Computed values

| crystal | symmetry | system | theory | remark | top optical phonon [cm-1] | observed |
|---|---|---|---|---|---|---|
| half-Heusler TaIrSn | - | - | PET-OMat-S (machine-learned potential) | without LO-TO splitting | 189 | - |
| CaNb₂O₆ | C2/m, #12 | -1% biaxial strain in the (001) plane | DFT (r2SCAN) | without LO-TO splitting | 863 | unstrained CaNb2O6 (Pbcn): highest zone-centre phonon 904 cm⁻¹ (powder, FT-Raman at room temperature) |
| LaNiCu₂ | R3m, #160 | - | hybrid DFT (HSE06) | without LO-TO splitting | 224 | - |
| K₂AuCuS₂ | C2/m, #12 | - | PET-OMat-S+D3(BJ) (machine-learned potential) | without LO-TO splitting | 392 | - |
| Rh2PdZn3 | P4/mmm | at 4 GPa | DFT (r2SCAN) | without LO-TO splitting | 236 | - |
| VSi5C6 | P3m1 | - | DFT (r2SCAN) | without LO-TO splitting | 916 | - |
| ordered Al₀.₂₅In₀.₇₅N | Pm3̄m, #221 | - | DFT (LDA) | without LO-TO splitting | 555 | - |
| ordered In₀.₅Ga₀.₅P₀.₅Sb₀.₅ | Pmm2, #25 | - | SG4 | without LO-TO splitting | 308 | - |